First-principles data

* hexagonal PdMgEr (0001) [P-62m, hexagonal]: r2SCAN surface energy 1.1 J m-2
* cubic Ga7Pd3 [Im-3m, cubic]: r2SCAN shear modulus 48 GPa, Young's modulus 125 GPa
* tetragonal Ru4ThCsSi2P2 [P4/mmm, tetragonal]: r2SCAN+rVV10 net magnetic moment μ 0.0 μB per atom
* TiAl2Si [I4/mmm], (112) surface, slab: large: the study of adsorption in BEEF-vdW (on RPBE's structures) σ_BEEF-vdW(ΔE_ads(H)) 0.08 eV, σ_BEEF-vdW(ΔE_ads(N)) 0.32 eV, BEEF-vdW error estimate for the adsorption energy of hydrogen relative to that of nitrogen 0.25 eV
* orthorhombic Al2GaSb3 [Pmn21, orthorhombic]: r2SCAN+rVV10 bulk modulus K 57 GPa
* orthorhombic In2BiO2F5 [Pnma, orthorhombic], H interstitial: a hydrogen-like model (on r2SCAN+rVV10's band mass) (remark: a hydrogen-like estimate) interstitial H donor level below the CBM (DD-RSH-CAM) 0.02 eV, distance of the deepest charge transition level from the closer band edge, calculated with DD-RSH-CAM 0.02 eV
* Cd30SnSe24S8 [P-43m], (100) surface: r2SCAN+rVV10 surface energy 0.7 J m-2
* monoclinic Pd9Hf3K2As3P4 (20-1) [P21/m, monoclinic]: r2SCAN+rVV10 surface energy 0.9 J m-2
* Mg2VB4 [R-3m]: r2SCAN density 3.25 g/cm³, E_hull (compound itself excluded from the hull) 46 meV/atom, E_coh per atom 5.06 eV/atom, N(E_F) 0.22 per eV per atom
* cubic Ga7Cs3Ge6As4 [F-43m, cubic]: r2SCAN+rVV10 density 5.60 g/cm³, E_hull (compound itself excluded from the hull) -13 meV/atom, E_coh per atom 3.34 eV/atom
* hexagonal Ta6KSi6N15 [P-62m, hexagonal]: r2SCAN bulk modulus K 124 GPa
* orthorhombic ZnLi2Se2 [Pmm2, orthorhombic]: the study of doping limits (r2SCAN+rVV10, against HSE06's band edges) p-type Fermi level limit above E_v 0.83 eV, n-type Fermi-level limit below E_C 0.92 eV, min(n-type doping limit below CBM, p-type doping limit above VBM) 0.83 eV
* Ba2PtAu2 [C2/m]: r2SCAN density 10.05 g/cm³, E_hull (compound itself excluded from the hull) 75 meV/atom, E_coh per atom 4.09 eV/atom, N(E_F) 0.39 per eV per atom
* tetragonal Al10Ga4Sr12O32Te [I-4, tetragonal]: HSE06 theoretical smallest valence-to-conduction band separation at the same k-point 2.37 eV, theoretical E_g^SOC 2.17 eV
* trigonal Zn2SI2 (11-20) [P3m1, trigonal]: r2SCAN+rVV10 surface energy 0.2 J m-2
* rhombohedral alumina (Al2O3) [R-3, rhombohedral], (21-34) slab: r2SCAN surface energy 1.7 J m-2; vs observed: Al2O3 (phase not stated): mean surface energy = 0.9 J/m²
* CuGaO2 [Pna21]: HSE06 theoretical smallest valence-to-conduction band separation at the same k-point 1.31 eV, theoretical E_g^SOC 1.30 eV; vs observed: band gap = 1.47 eV (powder, diffuse reflectance absorption edge)
* orthorhombic Mo2Nb2O11 [P21212, orthorhombic]: HSE06 theoretical E_gap 3.0 eV
* CsCl-type iron monosilicide, Sb as a dilute alloying solute: r2SCAN enthalpy of solution of Sb substituting for Si 3.82 eV, enthalpy of solution of Sb substituting for Si at the solubility limit 3.82 eV, relaxation volume of Sb on the Si site 11.3 Å^3
* hexagonal Ni2La2Se [P63/mmc, hexagonal]: r2SCAN bulk modulus K 78 GPa
* cubic AlNi6Nb (110) [Pm-3m, cubic], without spin polarization: r2SCAN surface energy 2.7 J m-2
* MgZnSiO4 [Pnma]: HSEsol E_form -2.6 eV/atom
* HgPt4Te3 [R-3m]: r2SCAN E_form -0.2 eV/atom
* orthorhombic Ag2BaGeS4 [I222, orthorhombic]: an optimally tuned hybrid (PBE-based, with a spin-orbit correction) theoretical optimally tuned hybrid-functional separation between the lowest direct gap and the fundamental gap 0.12 eV
* rhombohedral Co2MoO7Te [R3, rhombohedral]: r2SCAN+U+rVV10 exfoliation energy per unit area 34.0 meV/Å²
* rhombohedral Rh3Ca2Si (01-12) [R-3m, rhombohedral]: r2SCAN surface energy 1.4 J m-2
* orthorhombic Ti3N2S3 [Cmcm, orthorhombic]: HSE06 net magnetic moment μ 0.0 μB per atom
* cubic Cu3Nd3Sb4 [I-43d, cubic]: HSE06 (remark: 4f levels left out) theoretical E_gap 0.5 eV
* tetragonal CrBa2S4 [I4/mmm, tetragonal]: r2SCAN net magnetic moment μ 0.0 μB per atom
* Bi3InO6 [R-3]: r2SCAN+rVV10 atomic volume 16 Å³ per atom
* CsNbO3 [Fd-3m]: HSE06 theoretical E_gap 4.4 eV
* Pt8CuAg15 [Cm]: r2SCAN+rVV10 density 14.00 g/cm³, E_hull (compound itself excluded from the hull) 70 meV/atom, E_coh per atom 4.19 eV/atom, N(E_F) 0.29 per eV per atom